Compound	Space group	System	Functional	Cell volume per atom [Å^3/atom]	experiment
In2GaSb3	P3m1	-	HSE	32.9	-
ScHf4N4	I4/m	-	optB88-vdW	12.9	-
half-Heusler HfPdSn	F-43m	at 1 GPa	r²SCAN	20.9	HfPdSn (F-43m) at ambient pressure: volume 20.83 Å³/atom (diffraction)
Cd1 In1 Ir2	#123	-	GGA-PBEsol	16.3	-
As1 La1 Ru2 Si1	#107	+1% biaxial strain in the (001) plane	HSE	18.1	-
Al1 In1 Mo2 O8	#164	+0.5% biaxial strain in the (0001) plane	TPSS	16.7	-
Ag2 K1 Sb1 Se4	#121	+1% biaxial strain in the (100) plane	HSE	29.9	-
Bi1 O1 Sb1 Sr4	#107	-	GGA-PBEsol	30.4	-